DFT results

1. La2ScNiPt2C4 (P4/mmm): r²SCAN (remark: the magnetic order is undecided) max. atomic moment 0.33 μ_B, magnetization 0.04 T, modulus of the electron spin polarization P(E_F) 18 %, ferromagnetic stabilization energy relative to the lowest competing magnetic order 2 meV per magnetic atom
2. beta-ytterbium disilicate: r²SCAN (remark: the magnetic order is undecided) max. atomic moment 0.95 μ_B, magnetization 0.00 T
3. NiAs-type nickel(II) sulfide: r²SCAN+rVV10 max. atomic moment 1.19 μ_B, magnetization 0.00 T, ferromagnetic stabilization energy relative to the lowest competing magnetic order -255.2 meV per magnetic atom; vs experimental value: ordered moment 1.5 μB (B8, for Ni, 0 K)
4. VNb₃TiTe₂Se₆ (P6₃/mmc, No. 194): GGA-PBEsol (remark: the magnetic order is undecided) max. atomic moment 0.20 μ_B, magnetization 0.01 T, modulus of the electron spin polarization P(E_F) 70 %, ferromagnetic stabilization energy relative to the lowest competing magnetic order 1 meV per magnetic atom
5. Fe₈ScTb₃Si₄C₄ (C2/c, No. 15): r²SCAN (remark: 4f moments left out) max. atomic moment 1.95 μ_B, magnetization 0.00 T, modulus of the electron spin polarization P(E_F) 0.00 %, ferromagnetic stabilization energy relative to the lowest competing magnetic order -141.1 meV per magnetic atom
6. PtCaOF₂ (P2₁/c, No. 14): r²SCAN max. atomic moment 0.26 μ_B, magnetization 0.00 T, ferromagnetic stabilization energy relative to the lowest competing magnetic order -9 meV per magnetic atom
7. TcTiO₄ (P1, No. 1): r²SCAN+U max. atomic moment 1.61 μ_B, magnetization 0.00 T, ferromagnetic stabilization energy relative to the lowest competing magnetic order -105 meV per magnetic atom
8. CoInO₅Te (P2₁/c, No. 14): r²SCAN+U+rVV10 max. atomic moment 2.95 μ_B, magnetization 0.00 T, ferromagnetic stabilization energy relative to the lowest competing magnetic order -15 meV per magnetic atom
9. TaTi₂O₆ (C2/m, No. 12): r²SCAN+U max. atomic moment 0.34 μ_B, magnetization 0.00 T, ferromagnetic stabilization energy relative to the lowest competing magnetic order -2 meV per magnetic atom
10. NbPdO₄ (Pc, No. 7): r²SCAN (remark: the magnetic order is undecided) max. atomic moment 0.06 μ_B, magnetization 0.01 T, modulus of the electron spin polarization P(E_F) 25 %, ferromagnetic stabilization energy relative to the lowest competing magnetic order 1 meV per magnetic atom
11. cupric oxide (R3̄c, No. 167): r²SCAN+U+rVV10 max. atomic moment 0.62 μ_B, magnetization 0.00 T, ferromagnetic stabilization energy relative to the lowest competing magnetic order -59.8 meV per magnetic atom; vs experimental value: CuO (C2/c): ordered moment 0.68 μB (for Cu, roughly, at a low temperature)
12. ordered FeGe₀.₂Si₀.₈ (R3̄m, No. 166): r²SCAN max. atomic moment 1.36 μ_B, magnetization 0.00 T, modulus of the electron spin polarization P(E_F) 0.00 %, ferromagnetic stabilization energy relative to the lowest competing magnetic order -24 meV per magnetic atom
13. CrP₂N₄ (P2/c, No. 13): r²SCAN+rVV10 max. atomic moment 3.09 μ_B, magnetization 0.15 T, ferromagnetic stabilization energy relative to the lowest competing magnetic order -15.7 meV per magnetic atom
14. HC(NH₂)₂FeS₂ (P1̄, No. 2): r²SCAN+rVV10 max. atomic moment 3.29 μ_B, magnetization 0.00 T, ferromagnetic stabilization energy relative to the lowest competing magnetic order -600 meV per magnetic atom
15. Nb₂RuO₇ (P2₁2₁2, No. 18): r²SCAN+rVV10 max. atomic moment 1.11 μ_B, magnetization 0.00 T, modulus of the electron spin polarization P(E_F) 0.00 %
16. Au3IrOF4 (P1): r²SCAN+rVV10 (remark: the magnetic order is undecided) max. atomic moment 0.53 μ_B, magnetization 0.03 T, modulus of the electron spin polarization P(E_F) 18 %, ferromagnetic stabilization energy relative to the lowest competing magnetic order -22 meV per magnetic atom